{"compound": "B2 GaRu", "method": "r²SCAN", "Ru spin moment [μB]": 0.00}
{"compound": "rutile ruthenium dioxide", "method": "revPBE", "Ru spin moment [μB]": 0.00}
{"compound": "9R-barium ruthenate", "space_group": "R-3m", "method": "r²SCAN+D3", "Ru spin moment [μB]": 0.86}
{"compound": "Ru3Ba4O10", "space_group": "Cmce", "observed": "ordered moment = 1 μB (for Ru, roughly, the largest, on the Ru at the trimers' ends)", "method": "optB88-vdW", "Ru spin moment [μB]": 0.77}